Computed values

[HSE06@PBE] zinc-blende AlAs (F-43m), (110) surface, 6.1 Å film: electron affinity = 4.78 eV [experiment: AlAs (F-43m): electron affinity 3.5 eV (300 K)]
[PBE] orthorhombic AlCrO2Cl2 (Pmm2), 2D form, 1-layer-thick film (remark: doubtful): electron affinity = 4.69 eV
[LDA] hexagonal germanium carbide (P63/mmc), 2D form, number of layers: 5: electron affinity = 4.42 eV
[PBE] orthorhombic PtHfGe2 (Pmn21), (100)-oriented surface, thickness t = 3.8 Å: electron affinity = 4.04 eV
[MS2] 4H-silicon carbide (P63mc), (10-10)-oriented surface, 5.3-Å-thick slab passivated with hydrogen: electron affinity = 1.84 eV
[PBE+D3] orthorhombic KCsTe3 (Cmc21), (110)-oriented surface, thickness t = 20.8 Å: electron affinity = 3.72 eV
[PBEsol] alpha-copper indium diselenide, (110)-oriented surface, thickness t = 6.1 Å: electron affinity = 4.54 eV [experiment: CuInSe2 (I-42d): electron affinity 4.58 eV]
[HSE06@PBE] WMoS4 (Pmmn), sheet, 1 layer: electron affinity = 3.62 eV
[r2SCAN] tetragonal bismuth oxybromide, 2D form, number of layers: 2: electron affinity = 4.78 eV
[vdW-DF-C09] A-type lutetium oxide (P-3m1), (10-11)-oriented surface, thickness t = 8.1 Å: electron affinity = 1.98 eV [experiment: Lu2O3 (Ia-3): electron affinity 2 eV]
[PBEsol] CaAgGaSb2 (P3m1), (11-20) surface, 6.8 Å film: electron affinity = 3.95 eV
[revPBE] indium antimonide-I, (110)-oriented surface, thickness t = 9.4 Å: electron affinity = 3.71 eV [experiment: electron affinity 4.59 eV (single crystal, (110) face, photoelectric threshold minus gap)]
[PBEsol] trigonal GeSi2 (P3m1), (11-20)-oriented surface, 7.8-Å-thick slab passivated with hydrogen: electron affinity = 3.49 eV
[WC] orthorhombic SnSi5 (Imm2), (010)-oriented surface, 17.8-Å-thick slab passivated with hydrogen: electron affinity = 3.68 eV
[PBEsol] NbVO4 (I41md), (110) surface, 4.7 Å film: electron affinity = 5.01 eV
[HSEsol] tetragonal hafnium silicon selenide (P4/nmm), (100)-oriented surface, thickness t = 7.2 Å: electron affinity = 4.62 eV
[PBE] orthorhombic Pb2OFCl (Cmme), (110)-oriented surface, thickness t = 8.0 Å: electron affinity = 2.99 eV
[PBEsol] BiS2 (C2/m), (001) surface, 22.0 Å film: electron affinity = 3.91 eV
[PBE] monoclinic GeSiN2O (P21), (100)-oriented surface, thickness t = 4.8 Å: electron affinity = 4.23 eV
[MS2] trigonal WSSe (P3m1), 2D form, number of layers: 3 (remark: doubtful): electron affinity = 4.01 eV
[LDA] rock-salt CaTe (Fm-3m), (110) surface, 11.1 Å film: electron affinity = 3.23 eV [experiment: CaTe (Fm-3m): electron affinity 3.53 eV (temperature dependence of conductivity and thermionic emission)]
[r2SCAN+D3(BJ)-ATM] β-indium monoselenide, 2D form, number of layers: 2: electron affinity = 4.41 eV [experiment: InSe (layered, R3m): electron affinity 4.45 eV (few layers)]
[HSE06@PBE] tetragonal Ca3BN3 (P4/mmm), (110)-oriented surface, thickness t = 10.0 Å: electron affinity = 1.74 eV
[HSE06] GeP, sheet: electron affinity = 3.69 eV
[HSEsol] monoclinic HfO2 (P21/c), (001) surface, 10.4 Å film (remark: doubtful: the cells may differ in a second way, such as a distortion that only some of them made, so their differences needn't come from the stated change): electron affinity = 3.02 eV [experiment: HfO2 (phase not stated): electron affinity 2.5 eV]
[vdW-DF2] ordered Mg0.5Zn0.5O, film with its surfaces parallel to the (001) planes, ~9 Å thick ({100} of the parent cubic lattice), outermost Zn replaced by Sn: electron affinity = 2.66 eV
[PBE] GaSc2N3, film with its surfaces parallel to the (10-10) planes, ~8 Å thick ({211} of the parent cubic lattice), outermost Sc replaced by Bi: electron affinity = 4.00 eV
[SCAN] 2H β-gallium selenide, 2D form, 1-layer-thick film: electron affinity = 3.65 eV [experiment: GaSe (phase not stated): electron affinity 3.35 eV]
[PBE+D3] monoclinic ordered GaTe0.25Se0.75 (Cm), 2D form, 1-layer-thick film (remark: doubtful): electron affinity = 3.70 eV
[RPBE+D3(BJ)] hexagonal indium monosulfide (P63/mmc), 2D form, number of layers: 2: electron affinity = 4.72 eV
[PBEsol] orthorhombic Ti2N2O (Cmc21), (010)-oriented surface, thickness t = 9.0 Å: electron affinity = 2.65 eV
[PBEsol] monoclinic Al6As3SbP2 (Cm), (010)-oriented surface, thickness t = 12.1 Å: electron affinity = 4.48 eV